First-principles data

[TASK] NaCaScF6 in P3 (remark: doubtful): mean electron mass = 6.18 electron masses
[PET-OMAD-S (machine-learned potential)] SiSe2 in I-42d, at 3 GPa (remark: without LO-TO splitting): top optical phonon = 448 cm⁻¹ [experiment: SiSe2 (bulk chain structure of edge-sharing tetrahedra, Ibam) at ambient pressure: highest zone-centre phonon = 515 cm⁻¹ (Raman)]
[SCAN+rVV10] BiSb3S6 in Cm: volume = 25.6 Å³ per atom
[r²SCAN] RuIn3 in P42/mnm, (110)-plane biaxial strain: +1.2%: volume = 22.9 Å³ per atom
[PET-OMAD-S (machine-learned potential)] Mg2In3GaO8 in R-3m (remark: without LO-TO splitting): top optical phonon = 604 cm⁻¹
[MS1] HfW2NbSi4 in Pmm2: density of states within about 0.2 eV of the Fermi level = 0.489 states/eV per atom
[rigid-ion Morse (force field)] BaCa2O3 in Immm: shear modulus (Hill average) = 34.79 GPa, Young's modulus (Hill average) = 90.57 GPa, Poisson's ratio (Hill average) = 0.302, longitudinal speed of sound in a polycrystal = 5.316 km/s, transverse speed of sound in a polycrystal = 2.833 km/s, elastic Debye temperature = 366.9 K
[PET-OMat-S (machine-learned potential)] TiRh4Zn2Mg in P4/mmm: elastic constant C44 = 87.84 GPa, Poisson's ratio (Hill average) = 0.303, longitudinal speed of sound in a polycrystal = 5.360 km/s, transverse speed of sound in a polycrystal = 2.848 km/s, elastic Debye temperature = 390.5 K
[PET-OMAD-S+D3(BJ) (machine-learned potential)] Li2BaSrSb2 in P-3m1: volume = 26.9 Å³ per atom
[LDA] NbAl in Cmmm: density of states within about 0.2 eV of the Fermi level = 0.473 states/eV per atom, mean Fermi velocity = 5.290 10⁵ m/s, Drude plasma energy (mean over directions) = 5.482 eV, resistivity times mean free path, ρλ (mean over directions) = 11.10 10⁻¹⁶ Ω m²
[r²SCAN] Be2TeO in Cmmm: hole mass (harmonic mean over directions) = 0.318 m_e, median energy of the optical transitions = 6.264 eV
[r²SCAN] Gd2Mn2Si5Ge in Amm2: energy of formation = -0.36 eV per atom